Calculated properties

| Compound | Symmetry | System | Method | Remark | Magnetic moment [μB per atom] | expt. |
|---|---|---|---|---|---|---|
| tetragonal TiVO4 | I-4m2, #119 | - | PBEsol | - | 0.16 | - |
| tetragonal Ni6GaAl | P4/mmm, #123 | 3 GPa | PBEsol | - | 0.17 | - |
| tetragonal Ba2VRuO6 | P4/mmm, #123 | - | r2SCAN | doubtful | 0.20 | - |
| cubic AgCuNiBi | F-43m, #216 | using the AgCuNiSn cell parameters | PBEsol | - | 0.00 | - |
| Mn4Co4CN | P4/mmm | - | PBEsol | - | 1.40 | - |
| rhombohedral BiFeO3 | R3c, #161 | under biaxial strain of +1% in the (0001) plane, other dimensions fixed | revTPSS | not the ground state | 0.74 | BiFeO3 (perovskite): saturation moment per atom 0.01 μB (in a saturating field, 5 K, weak ferromagnetism of canted antiferromagnet, epitaxial film, SQUID magnetometry) |
| YFe3GaBi | P-6m2 | - | PBE | not the ground state | 0.88 | - |
| orthorhombic RuMnPtNi | Pmmm, #47 | - | revPBE | - | 0.70 | - |
| L10 PdFe | P4/mmm, #123 | alternating spin-up and spin-down (100) planes | PBEsol | - | 0.00 | Fe0.5Pd0.5 (alloy, Fm-3m): saturation moment per atom 1.604 μB |
| RuTaO4 | Cmmm | at 5 GPa | r2SCAN | - | 0.17 | - |
| MgCuZn4O6 | P3m1 | -1.5% biaxial strain in the (0001) plane | PBE | - | 0.04 | - |
| SrCaZrVO6 | Pmmm | - | LDA | - | 0.09 | - |
| TiW2AlCo8 | P3m1 | - | rev-vdW-DF2 | - | 0.25 | - |
| rhombohedral ScBi2FeO6 | R3, #146 | under biaxial strain of +2.25% in the (0001) plane, other dimensions fixed | HSE06 | not the ground state | 0.50 | - |
| tetragonal KNa2Ni2F7 | I4/mmm, #139 | - | r2SCAN | - | 0.00 | - |
| tetragonal ZrCrN2 | P4/mmm, #123 | under biaxial strain of +2.25% in the (001) plane, other dimensions fixed | PBEsol | - | 0.73 | - |